Formula & Symmetry & System & Theory & Remark & Result & measured \\
\hline
LaIr3 & C2/m & neutral C interstitial, 36-atom cell, Ir-rich & GGA-PBEsol & - & formation energy 1.92 eV & - \\
PdAs2 & Pa-3 & Pt substituting for Pd, 1 in 8 & r²SCAN & - & lattice parameter a 6.026 Å; avg. dopant–NN distance (6 neighbors) 2.513 Å; volumetric strain based on volume per atom -0.112 % & - \\
KI & Pm-3m & - & PBE+SOC & - & calculated VBM–CBM gap 3.23 eV & KI (Fm-3m): band gap = 6.3 eV (direct) \\
WSSe & R3m, #160 & isolated sheet, 3 layers & PBE+D3(BJ) & - & calculated direct gap E_g,dir 0.734 eV & WSSe (alloy, P63/mmc): optical gap = 1.77 eV (1 layer, micro-photoluminescence peak) \\
post-perovskite calcium iridate & - & neutral O vacancy (V_O) (5-fold site), 30-atom cell, from the pure elements & LDA & doubtful: it includes the strain energy of another functional's geometry & formation energy 3.99 eV & - \\
ZrPtGe2 & Pmn2_1, #31 & - & GGA-PBEsol & - & density of states within about 0.2 eV of the Fermi energy 0.393 states/eV per atom & - \\
ordered Ga0.2Al0.8As(010) & Cm, #8 & 4.0 Å film & r²SCAN & - & electron affinity (EA) 3.62 eV & - \\
zinc-blende AlAs & F-43m & - & revPBE+D3(BJ) & - & cell volume per atom 22.4 A^3/atom & volume = 22.67 Å³/atom (diffraction) \\
caesium hexafluorobismuthate(11-20) & R-3, #148 & 8.2 Å film & GGA-PBE & - & calculated VBM–CBM gap 3.03 eV & - \\
GeSnSSe(11-20) & R3m, #160 & 8.0 Å film & LDA & - & valence band maximum below the vacuum level 4.88 eV & - \\
CrB-type NbB & Cmcm & (001) surface, 6.3 Å film & GGA-PBEsol & - & calculated VBM–CBM gap 0.00 eV & bulk NbB (Cmcm): band gap = 0 eV (a metal, no gap) \\
CdBiS2Br(010) & C2/m, #12 & 6.0 Å film & r²SCAN & - & surface energy 0.56 J m⁻² & - \\
IrCu(11-20) & R-3m, #166 & 5.3 Å film & GGA-PBEsol & - & surface energy 2.69 J m⁻² & - \\
alpha-germanium(II) sulfide & - & - & rev-vdW-DF2 & - & cell volume per atom 20.9 A^3/atom & volume = 20.54 Å³/atom (diffraction) \\
cubic zinc monosulfide & - & - & PBE+D3(BJ) & - & calculated VBM–CBM gap 2.18 eV & band gap = 3.6 eV (sphalerite) \\
TaTi3Si4 & Pmmm, #47 & Ag substitutional on Ti (Ag_Ti) (site 1 of 3), 1 in 12 & GGA-PBE & - & lattice parameter a 3.649 Å; b 4.424 Å; unit cell dimension c 7.493 Å; avg. dopant–NN distance (12 neighbors) 2.876 Å; volumetric strain based on volume per atom 0.921 % & - \\
SrAl2Si2 & P-3m1 & (11-20) surface, 12.5 Å film & GGA-PBEsol & - & surface energy 0.87 J m⁻² & - \\
chromous fluoride & P2_1/c, #14 & - & SCAN & - & magnetic moment 1.33 μB/atom & - \\
LaAu2Sn & Fm-3m & (110) surface, 10.3 Å film & GGA-PBE & - & average nearest-neighbor distance ⟨d_NN⟩ 3.000 Å; slab thickness between the outermost nuclei 8.377 Å; minimum distance between any two atoms 2.965 Å & - \\
SnGe2SiO8 & C2/m & neutral O interstitial, 36-atom cell, from the pure elements & SevenNet-l3i5 (machine-learned potential) & - & formation energy 2.13 eV & - \\
A-lanthanum sesquioxide & - & N substitutional on O (N_O) (6-fold site), under +1.5% of biaxial strain in the (0001) plane, 1 in 18 & GGA-PBEsol & - & substitution energy 5.30 eV & - \\
CdPd5Au3In3Sn3 & P31m & far pair & r²SCAN & doubtful: the cell, or its vacuum, may be too small for this result & energy of the pair relative to the two isolated defects 0.126 eV & - \\
Cd2ZnTe3 & I-4m2, #119 & - & GGA-PBE & - & lattice parameter a 4.552 Å; unit cell dimension c 19.45 Å; volumetric mass density 5.546 g/cc; average nearest-neighbor distance ⟨d_NN⟩ 2.771 Å; minimum distance between any two atoms 2.704 Å & - \\
cadmium germanium diphosphide chalcopyrite(110) & - & 4.0 Å film & r²SCAN & - & calculated VBM–CBM gap 1.46 eV & bulk CdGeP2 (I-42d): band gap = 1.8 eV (0 K) \\